TiO2 (P3221), uniaxial strain ε = -1.6% along [1-100] by r2SCAN meta-GGA => strain energy 0.881 meV atom⁻¹, uniaxial stress (+ tensile, − compressive) -0.768 GPa
WTiSeTe3 (P3m1), at p = 2 GPa by rev-vdW-DF2 (remark: without LO-TO splitting) => highest-frequency Γ mode without LO–TO splitting 311 cm⁻¹
HgCdSb (F-43m), cell parameters taken from AgCdSb by GGA-PBEsol (remark: without LO-TO splitting) => highest-frequency Γ mode without LO–TO splitting 129 cm⁻¹
MgInS2I (P2/m) by GGA-PBEsol => mh* (harmonic average over directions) 0.479 m₀
TiCrP (P-62m), at p = 5 GPa by GGA-PBEsol => atomic volume 12.1 Å3/atom; vs lab value: TiCrP (P-62m) at ambient pressure: volume 12.96 Å³/atom (diffraction)
MoNb2N3 (P-3m1) by GGA-PBEsol => electronic density of states near the Fermi level (within about 0.2 eV) 0.533 states/eV per atom
CaGa2Se4 (I-4) by GGA-PBEsol => formation enthalpy -0.94 eV per atom
2H-GaSb by MACE-MPA-0 (machine-learned potential) => single-crystal elastic constant C44 23.15 GPa, ν (Hill average) 0.273, empirically estimated Vickers hardness 4.003 GPa, polycrystalline longitudinal sound velocity 3.985 km/s, polycrystalline shear wave velocity 2.226 km/s, Debye temperature ΘD from the average sound velocity 238.2 K; vs lab value: GaSb (F-43m): Knoop hardness 448 kgf/mm² (single crystal), longitudinal speed of sound 4.3 km/s, transverse speed of sound 2.52 km/s; GaSb (sphalerite, F-43m): Poisson's ratio 0.3; GaSb (zincblende, F-43m): Debye temperature 274 K (200 K, calorimetric)
ordered GeS0.5Se0.5 (R-3m), at p = 6 GPa by PET-OMAD-S (machine-learned potential) (remark: without LO-TO splitting) => highest-frequency Γ mode without LO–TO splitting 207 cm⁻¹
ZrSe2 (P-3m1), at p = 3 GPa by HSE06 hybrid DFT => calculated lowest direct bandgap 1.424 eV; vs lab value: ZrSe2 (P-3m1) at ambient pressure: smallest direct gap 1.61 eV
ordered Hf0.4Ti0.6O2 (R-3m), at p = 15 GPa by r2SCAN+rVV10 => atomic volume 9.3 Å3/atom
hexagonal diamond Si (P63/mmc), (10-10) biaxial strain, ε = +1% by GGA-PBE => mh* (harmonic average over directions) 0.257 m₀, strain energy 2.592 meV atom⁻¹, ⟨σ∥⟩ (tension positive) 2.013 GPa; vs lab value: unstrained Si (phase not stated): hole mass 0.16 m_e (lowest hole mass)
Ta6Ni6C (Fd-3m) by GGA-PBE => unit-cell edge length a 11.19 Å
SnO2 (C2/c) by DFT-LDA => calculated lowest direct bandgap 1.307 eV; vs lab value: SnO2 (P42/mnm): band gap 3.6 eV (bulk)
NiCu2Al (R-3m) by PET-OMat-S (machine-learned potential) => atomic volume 12.3 Å3/atom
PtB (P63/mmc) by PET-OMAD-S (machine-learned potential) => atomic volume 10.9 Å3/atom; vs lab value: volume 9.91 Å³/atom (diffraction)
Al4P2AsSb (Cm) by GFN1-xTB (tight binding) => min. optical phonon freq. at Γ (imag. as negative) 18.69 cm⁻¹
ordered Mg0.125Zn0.875Te (Pm) by GGA-PBE => electron band mass 0.10 m₀
Ga3P2As (Cc), (001) biaxial strain, ε = -2% by GGA-PBEsol => atomic volume 20.3 Å3/atom
Sr2GaMnO5F (Pmmm), +1.5% shear strain between [100] and [001] by r2SCAN meta-GGA (remark: not the ground state) => calculated energy gap 0.00 eV
ordered Hf0.25Zr0.75C (Pm-3m), uniaxial strain ε = -1% along [111] by r2SCAN meta-GGA => electronic density of states near the Fermi level (within about 0.2 eV) 0.106 states/eV per atom, strain energy 1.685 meV atom⁻¹, uniaxial stress (+ tensile, − compressive) -4.130 GPa
PbSn4Se5 (I4/mmm) by optB88-vdW => formation enthalpy -0.50 eV per atom
PtCoNi2Ge2Si2 (Pm) by PET-OMat-S (machine-learned potential) => bulk elastic modulus 156 GPa
Cu2FeO2F (P-3m1) by r2SCAN meta-GGA => highest spin magnetic moment among all atomic sites 4.020 μ_B